First-principles data

DFT-PBE predicts that baddeleyite-type titanium(IV) oxide (P2_1/c) has an a-axis length of 4.854 Å, a lattice parameter b of 4.909 Å, a c-axis lattice parameter of 5.099 Å and a conventional unit cell angle β of 100.2 deg.
DFT-PBEsol gives CuAl4 (Immm) an atomic volume of 15.1 A^3/atom.
DFT-PBEsol gives the neutral Mg_Zn defect (site 1 of 2) in ordered Mg0.4Zn0.6O (I-4m2) (50-atom cell) an average outward breathing displacement of the defect's nearest neighbours of -0.009 Å and a largest atomic shift in the host crystal of 0.023 Å.
PBEsol+D3 predicts that Mg3Zn2CdTe6 (P31m) (remark: doubtful: it includes the strain energy of another functional's geometry) has a mixing energy relative to MgZnTe2 and MgCdTe2 in the P3m1 structure of -4.159 meV atom⁻¹.
revTPSS gives an isolated sheet of In2SbI (remark: doubtful) an ionization energy of 4.71 eV.
PET-OMat-S (machine-learned potential) predicts that the neutral V_Pd defect in FePdSi4 (R-3m) (24-atom cell, from the pure elements) has a formation enthalpy of 2.74 eV.
DFT-r2SCAN predicts that ZrTi2O(100) surface (Cmmm) (7.0 Å film) has a specific surface energy of 1.97 J m⁻².
optB88-vdW predicts that L21 CrCo2Si(110) surface (3.9 Å film) has a vacuum work function of 4.56 eV.
DFT-PBEsol gives ordered W0.5Mo0.5Si2(110) surface (Cmme) (5.9 Å film) a mean density of states in a window of roughly ±0.2 eV centred on E_F of 0.541 states/eV per atom.
DFT-r2SCAN predicts that the neutral Ge_Mg defect in MgZnSiGeO6 (R3) (40-atom cell, from the pure elements) (remark: doubtful: it includes the strain energy of another functional's geometry) has a formation enthalpy of 5.79 eV.
r2SCAN+D3(BJ) gives an isolated sheet of BiSb3Se2Te4 (Cm) (3 layers) a calculated minimum direct energy gap of 0.392 eV.
DFT-PBEsol gives a neutral Si vacancy (site 13 of 15) in GeSi15 (P3m1) (48-atom cell, Ge-rich) (remark: doubtful) a formation enthalpy of 3.20 eV.
DFT-PBE predicts that AlCu (P4/mmm) has a mean density of states in a window of roughly ±0.4 eV centred on E_F of 0.325 states/eV per atom, an unscreened plasma energy averaged over polarisation directions of 8.478 eV, a Drude ħω_p (ab-plane component) of 7.853 eV, an ω_p ∥ c of 9.606 eV, a bulk resistivity × MFP, directional mean of 7.560 10⁻¹⁶ Ω m² and a basal-plane ρλ of 8.748 10⁻¹⁶ Ω m².
DFT (LDA) gives a (110) slab of silicon(IV) oxide (SiO2) (I-4) (18.5 Å film) a calculated minimum direct energy gap of 3.901 eV. In the lab, bulk SiO2 (P42/mnm) shows an optical gap of 8.75 eV (single crystal, 290 K, optical absorption threshold).
DFT-PBEsol predicts that the Pt_Pd defect in MnFePdSi (F-43m) (25% Pt) has an a-axis length of 5.816 Å, a doped-site bond distance d_avg, averaged over the 8 nearest neighbours of 2.526 Å and a change in cell volume per atom of 0.323 %.
WC gives PtCuAl4 (I422) a formation energy of -0.43 eV atom⁻¹.
DFT-PBEsol predicts that a neutral Li interstitial in Li6AgZn (R-3m) (32-atom cell) has a largest atomic shift in the host crystal of 1.426 Å.
DFT-HSE06 predicts that a sheet of SnSb2Se2Te2 (R3m) (1 layer) (remark: doubtful) has an E_vac − E_CBM of 4.35 eV.
DFT-PBEsol predicts that wurtzite cadmium monoxide(11-20) surface (P6_3mc) (3.6 Å film) has an E_vac − E_CBM of 4.81 eV.
DFT-PBEsol gives Te substituting for I in Ba2AgO6I (Fm-3m) (1 in 4) an a-axis length of 8.390 Å, a doped-site bond distance d_avg, averaged over the 6 nearest neighbours of 1.954 Å and a change in cell volume per atom of -0.946 %.
DFT (LDA) gives an isolated sheet of Ge2NBr (Pmn2_1) (2 layers) an electron effective mass of 0.28 m0.
DFT (LDA) gives ordered HgS0.5Te0.5(11-20) surface (R3m) (6.5 Å film) a specific surface energy of 0.27 J m⁻².
DFT-PBEsol predicts that the In_Sn defect in ordered Sn0.125Ge0.875 (P3m1) (1 in 4) has an a-axis length of 4.083 Å, a c-axis lattice parameter of 13.46 Å, a doped-site bond distance d_avg, averaged over the 4 nearest neighbours of 2.580 Å and a change in cell volume per atom of -0.269 %.
DFT (LDA) gives a slab cut parallel to the (11-20) plane of HfWC (about 8 Å thick, with V for the outermost Hf) a magnetization M of 0.07 μ_B/atom.